Q: What does DFT (PBEsol) give for CoNiAg4 in No. 123?
A: The net moment is 0.29 μB/atom.

Task: estimate the DFT (PBEsol) result for WP in I41md.
Answer: volume 14.3 Å³/atom
Experimentally, WP (Pnma) has a volume of 14.39 Å³/atom (diffraction).

Q: What does MACE-MPA-0 (machine-learned potential) give for Y6Sb3TeSe2 in C2/m?
A: The volume is 28.0 Å³/atom.

Q: What does WC give for calcium hafnium oxide in No. 161?
A: The energy of formation is -3.65 eV/atom.
As measured, CaHfO3 (Pnma) has a formation enthalpy of -425.1 kcal/mol, or -3.687 eV/atom (298 K).

Q: What does hybrid DFT (HSE06) give for LiYS2 in I41/amd (+0.8% biaxial strain in the (001) plane)?
A: The calculated band gap is 2.94 eV.

Task: estimate the DFT (r2SCAN) result for Zn4S3Se in No. 115 (at p = 8 GPa).
Answer: change in volume -8.426 %

Q: What does r2SCAN+D3(BJ) give for Ba3Mg3SbAs2H3 in No. 146 (remark: doubtful: it includes the strain energy of another functional's geometry)?
A: The energy of mixing from BaMgAsH and BaMgSbH in the P3m1 structure is 3.666 meV/atom.

Q: What does DD-r2SCANH give for wurtzite-stannite CdCu2SiS4?
A: The calculated smallest direct gap is 2.415 eV.
Experimentally, it has a band gap of 2.45 eV (orthorhombic).

Task: estimate the DFT (PBEsol) result for Sc3HfZr2P6 in No. 12.
Answer: energy of formation -1.51 eV/atom

Task: estimate the DFT (PBEsol) result for Hf6PtAl2 in P-62m (-2% biaxial strain in the (11-20) plane).
Answer: volume 19.2 Å³/atom

Q: What does DFT (r2SCAN) give for Tl2SrPbBr6 in No. 146?
A: The volume is 39.0 Å³/atom.

Q: What does PET-OMat-S+D3(BJ) (machine-learned potential) give for CuAu-I ordered InGaAs2 in P-4m2 (+2% uniaxial strain along [001]) (remark: without LO-TO splitting)?
A: The top optical phonon is 239 cm-1.

Q: What does DFT (r2SCAN) give for Pb2Sn2SeTe3 in No. 160 (+1% biaxial strain in (0001), no Poisson relaxation)?
A: The lowest optical phonon at the zone centre (negative if imaginary) is -36.66 cm⁻¹.

Task: estimate the DFT (PBEsol) result for KClF6 in No. 148 (uniaxial [11-20] strain of +1.5%) (remark: without LO-TO splitting).
Answer: top optical phonon 583 cm-1

Q: What does DFT (PBEsol) give for InGa2AlSb4 in I-4?
A: The bulk modulus is 50 GPa.

Q: What does DFT (r2SCAN) give for Cu2ZnIn2Se5 in No. 8 (remark: without LO-TO splitting)?
A: The top optical phonon is 232 cm-1.

Q: What does B1WC give for ZrSnS2Se2 in No. 6 (remark: doubtful: the step to a band edge, which was taken from another method's bands, may not hold here)?
A: The calculated smallest direct gap is 1.123 eV.

Q: What does EAM (force field) give for TaMo8 in No. 139 (shear strain of +0.75% between the [001] and [100] directions)?
A: The energy relative to the unstrained cell is 0.307 meV/atom and the shear stress is 0.829 GPa.

Task: estimate the AM05 result for Zr2TaN3 in Immm.
Answer: density of states within about 0.2 eV of the Fermi level 0.360 states/eV per atom

Task: estimate the r2SCAN+rVV10 result for ZnPd2Cu in No. 225.
Answer: energy of formation -0.42 eV/atom

Q: What does hybrid DFT (HSE06) give for MnBi2 in No. 58 (in the MnSb2 lattice) (remark: doubtful: it relaxed to a cell whose proportions differ from the given one's by over 8%)?
A: The net moment is 1.51 μB/atom.

Q: What does TM give for perovskite strontium ferrate(IV) (+4.5% axial strain along [001] at fixed cross-section)?
A: The net moment is 0.70 μB/atom.
In experiments on unstrained SrFeO3 (Pm-3m), the saturation moment per atom is 0.7 μB (in a saturating field, 4 K, pulsed-field magnetization along [111]).

Task: estimate the DFT (r2SCAN) result for IrCu in P4/nmm.
Answer: phonon-limited resistivity at 300 K 14.9 μΩ cm

Q: What does OFR2 give for Au5Sn in No. 155 (at p = 20 GPa)?
A: The density of states within about 0.2 eV of the Fermi level is 0.242 states/eV per atom.